Calculations on K2PdP2 in Cmcm with r2SCAN+rVV10 yield a net magnetization of 0.00 μB per atom.
Calculations on K2PbW2O8 in R-3m with HSE06 hybrid DFT yield a theoretical band gap of 5.04 eV.
With perturbation theory (r2SCAN), we obtain for sulvanite-type Cu3TaSe4 in P-43m (temperature: 300, bands: hse06, carriers: electrons, doping: 19) an ε_inf specified in the AMSET settings of 6.6.
Calculations on tetragonal ZrOS in P4/nmm with r2SCAN, of the electrons alone, at long wavelengths yield a refractive index n of 3.038 and a birefringence of 0.084.
With r2SCAN meta-GGA, we obtain for La4URu2 in C2/c a mean atomic volume of 28.8 Å3/atom.
With r2SCAN meta-GGA, we obtain for Li2TaSbO6 in R3 (remark: without LO-TO splitting) a top zone-centre optical mode of 864 cm^-1.
Calculations on Cs2KAl3F12 in R-3m with r2SCAN meta-GGA yield a mean atomic volume of 15.0 Å3/atom.
Calculations on PbI2 in Pnma with r2SCAN+rVV10 yield an indirect-gap exciton binding energy corrected for screening by lattice polarization of 0.0424 eV, a lowest exciton binding energy including phonon screening of 0.0424 eV, a radius a_X of the lowest-lying exciton (lattice polarisation included) of 11.2 Å, a phonon energy at which the cumulative ionic screening reaches 90% of its total of 15 meV, a fraction of the lowest exciton's binding energy lost to lattice screening of 58 % and a binding energy of the direct exciton normalized to the energy of the highest-lying polar phonon modes of 3.22.
With PBEsol, at 300 K with vibrations, we obtain for ZrGeSb in P4/nmm a V(300 K) from PBEsol including phonons of 20.78 Å3/atom.
With r2SCAN+D4, we obtain for Hg2ZrCl5 in I4/m a transparency bandwidth above the lowest plasmon energy of 0.00 eV, a photon-energy span of the hyperbolic band of 1.22 eV, a C*_ab of 1, a L* of 44, a color coordinate a* of 1 and a b* value of 0.00.
With r2SCAN meta-GGA, we obtain for Cu2MgSiS4 in Pmn21 a mean atomic volume of 18.6 Å3/atom. Measurements on it find a volume of 18.83 Å³/atom (293 K, diffraction).
With r2SCAN+rVV10, we obtain for Ba4HgZnAs4 in I222 a net magnetization of 0.00 μB per atom.